formula & space group & case & expt. & theory & remark & result \\
\hline
tetragonal NbNaO₂S & #123 & - & - & SCAN & doubtful & electron effective mass 0.28 electron masses \\
Eu5Ni2B6 & R-3m & - & - & PBE+U & - & magnetic moment 2.8 μB per atom \\
monoclinic W₂CdMgO₈ & #3 & - & - & DFT-PBEsol & - & mean distance from the Cd site to its 6 nearest neighbours 2.253 Å \\
tetragonal Pb₂SSe & #115 & - & PbS0.5Se0.5 (alloy, Fm-3m): band gap 0.33 eV (300 K) & HSEsol & - & calculated smallest direct gap 1.323 eV \\
anti-CdCl2-type Cs₂O & #166 & +1.2% isotropic strain within the (0001) plane & - & DFT (LDA) & - & lowest optical phonon at the zone centre (negative if imaginary) 54.09 cm⁻¹ \\
tetragonal PdNbGe & #129 & - & - & DFT-r2SCAN & - & volume 17 Å³ per atom \\
rhombohedral RuV₂IrO₆ & #146 & - & - & DFT-r2SCAN & - & density 7.905 g/cm³; mean distance to the nearest neighbour 1.977 Å; lattice constant a 5.043 Å; lattice constant c 14.05 Å; mean distance from the Ir site to its 6 nearest neighbours 2.061 Å \\
cubic WTa & #221 & - & - & DFT-PBE & - & elastic constant C44 64.72 GPa; Poisson's ratio (Hill average) 0.368; longitudinal speed of sound in a polycrystal 4.393 km/s; transverse speed of sound in a polycrystal 2.008 km/s; elastic Debye temperature 261.8 K \\
rhombohedral GeSi₆ & #160 & - & - & GFN1-xTB (tight binding) & - & calculated smallest direct gap 1.094 eV \\
PbZn2PSb & P4mm & - & - & PET-OMAD-S (machine-learned potential) & - & lowest optical phonon at the zone centre (negative if imaginary) 25.05 cm⁻¹ \\
orthorhombic Ca₃GeS & #74 & -3% uniaxial strain parallel to [010] & - & HSE06@PBE & - & calculated smallest direct gap 1.142 eV \\
SnTe & - & ultrathin sheet, uniaxial strain of +0.75% in the sheet plane, transverse to the shortest primitive vector & - & PET-OMat-S (machine-learned potential) & - & energy relative to the unstrained cell 0.211 meV/atom; uniaxial stress, positive in tension 0.172 N/m \\